B1 NpSe: theory against experiment

Bulk modulus. Calculations give 69.62 GPa with PET-OMat-S (machine-learned potential), 89.8 GPa with PBEsol and 94.9 GPa with LDA. Measurements give 60 GPa.

Lattice constant a. Calculations give 5.689 Å with PBEsol. Experiment gives 5.804 Å (NaCl type) and 5.805 Å (NaCl type, 298 K).